Q: What does r²SCAN give for CuAlSi<sub>2</sub>P<sub>4</sub> (space group No. 31)?
A: The magnetic moment per atom is 0.00 μ_B/atom.

Experimentally, AgAlS2 (I-42d) has a band gap of 3.13 eV (single crystal, room-temperature gap).
Task: estimate the r2SCAN+rVV10 result for AgAlS<sub>2</sub> (space group No. 26).
Answer: computed direct gap E<sub>g</sub>^dir 2.24 eV

Q: What does r²SCAN give for the Ag<sub>16</sub>HfTa<sub>14</sub>MoO<sub>48</sub> (11-20) surface (space group No. 146)?
A: The surface energy σ is 1.20 J/m2.

Task: estimate the HSE06 result for K<sub>2</sub>Ba<sub>3</sub>Hf<sub>2</sub>O<sub>5</sub>ClF<sub>5</sub> (space group No. 99).
Answer: computed band gap 4.76 eV

Q: What does r²SCAN give for Zr2Ti5Al13 (space group P4/mmm)?
A: The formation energy from the elements is -0.42 eV/atom.

Task: estimate the r2SCAN+rVV10 result for PdSiSe3 (space group C2/m).
Answer: shear modulus of elasticity 13 GPa and modulus of elasticity 32 GPa

Task: estimate the r²SCAN result for the NbCu<sub>2</sub>Au<sub>15</sub>In<sub>2</sub> (32-1) surface (space group No. 12).
Answer: surface energy σ 0.95 J/m2

Q: What does r²SCAN give for InMo<sub>2</sub>O<sub>4</sub> (space group No. 2)?
A: The incompressibility is 50 GPa.

Task: estimate the HSE06 result for Ba6Ge14Si9TeO54 (space group P3).
Answer: computed band gap with SOC 3.54 eV

Q: What does r2SCAN+rVV10 give for AlSi<sub>6</sub>C<sub>6</sub>NH (space group No. 164) (orbitals: Al C H N Si)?
A: The monolayer CBM Si(p) fraction is 0.00 %.

Task: estimate the HSE06 result for MgZr2O5 (space group Cmcm).
Answer: computed band gap 6.03 eV

Q: What does HSE06 give for LiMgSbO<sub>4</sub> (space group No. 122)?
A: The computed band gap is 4.52 eV.

Task: estimate the r²SCAN result for AgCuGa<sub>2</sub>O<sub>4</sub> (space group No. 187).
Answer: computed band gap 0.60 eV

Q: What does r²SCAN give for Ba<sub>4</sub>Ta<sub>2</sub>S<sub>9</sub> (space group No. 15)?
A: The incompressibility is 42 GPa.

Q: What does HSE06 give for K40Cu7AsO16Se8 (space group Fmm2) (carriers: electrons)?
A: The m<sub>e</sub>* (HSE06, lightest direction) is 0.54 mₑ, the m<sub>e</sub>* (HSE06, heaviest direction) is 0.97 mₑ, the assured electron density-of-states effective mass (HSE06) is 0.72 mₑ, the N<sub>v</sub>*K* (electrons, HSE06) is 0.9, the assured electron complexity factor (HSE06) is 0.9 and the minimum vertical separation between the two lowest conduction bands near the CBM (HSE06) is 0.11 eV.

Task: estimate the r2SCAN+rVV10 result for Ba<sub>2</sub>(PO<sub>4</sub>)Br (space group No. 57).
Answer: formation energy from the elements -3.09 eV/atom

Q: What does HSE06 give for In2(TeO3)3 (space group P63/m)?
A: The magnetic moment per atom is 0.00 μ_B/atom.

Task: estimate the HSE06, as a correction to r2SCAN+rVV10 result for the Pb<sub>3</sub>Hf<sub>5</sub>Si<sub>8</sub>O<sub>32</sub> (100) surface (space group No. 115).
Answer: E<sub>vac</sub> − E<sub>VBM</sub> (HSE06) 9.02 eV and HSE06 electron affinity of the most stable surface 5.91 eV

Task: estimate the r²SCAN result for RbYSe<sub>2</sub> (space group No. 166).
Answer: crystal density 4.49 g/cm³, decomposition energy (negative if stable) -160 meV/atom and energy of cohesion 4.52 eV/atom

Task: estimate the r²SCAN result for the (001) surface of Cr3Au2Si6 (space group Immm) (no spin).
Answer: work function Φ 4.87 eV

Q: What does r²SCAN give for Sc6Ti20IrN27 (space group Fm-3m)?
A: The magnetic moment per atom is 0.00 μ_B/atom.

Q: What does r²SCAN give for the CsTiO(OH)<sub>3</sub> (0001) surface (space group No. 166)?
A: The valence band maximum below the vacuum level is 5.98 eV.

Task: estimate the HSE06 result for SrPbTe<sub>2</sub> (space group No. 141).
Answer: computed band gap 1.99 eV

Q: What does HSE06 give for Gd<sub>2</sub>Zr<sub>2</sub>O<sub>7</sub> (space group No. 227)?
A: The computed direct gap E<sub>g</sub>^dir is 4.79 eV, the crystal density is 6.87 g/cm³ and the decomposition energy (negative if stable) is 15 meV/atom.

Q: What does r2SCAN+rVV10 give for MgNiAl<sub>6</sub>V<sub>8</sub>O<sub>32</sub> (space group No. 1)?
A: The shear modulus of elasticity is 44 GPa and the modulus of elasticity is 106 GPa.

Task: estimate the HSE06+D3 result for Sm<sub>2</sub>Mg<sub>2</sub>NiCuBi<sub>4</sub> (space group No. 25) (remark: 4f moments left out).
Answer: magnetic moment per atom 0.00 μ_B/atom

Q: What does HSE06 with spin-orbit coupling give for LuHf<sub>2</sub>Pt<sub>3</sub>Sn<sub>2</sub>Bi (space group No. 44)?
A: The difference between the direct and fundamental band gaps (HSE06+SOC) is 0.36 eV and the HSE06 energy gap without minus with spin-orbit interaction is 0.12 eV.

Task: estimate the r²SCAN result for Gd<sub>8</sub>Fe<sub>7</sub>O<sub>24</sub> (space group No. 2).
Answer: shear modulus of elasticity 70 GPa and modulus of elasticity 184 GPa

Q: What does r²SCAN give for the Zr<sub>3</sub>Ni<sub>2</sub>Si<sub>3</sub> (041) surface (space group No. 63) (non-spin-polarized)?
A: The work function Φ is 3.46 eV.

Q: What does r2SCAN+rVV10 give for ordered Mg<sub>0.5</sub>Cd<sub>0.5</sub>BeTe<sub>2</sub> (space group No. 7)?
A: The shear modulus of elasticity is 23 GPa and the modulus of elasticity is 60 GPa.

Task: estimate the r²SCAN result for LuBi<sub>2</sub>ScO<sub>8</sub> (space group No. 15).
Answer: incompressibility 123 GPa

Q: What does the study of a defect in HSE06 (with r2SCAN+rVV10's lattice and size correction) give for V<sub>Se</sub> in LiCuCdSiSe<sub>4</sub> (space group No. 7)?
A: The E<sub>C</sub> − E<sub>D</sub> (HSE06) is 2.07 eV.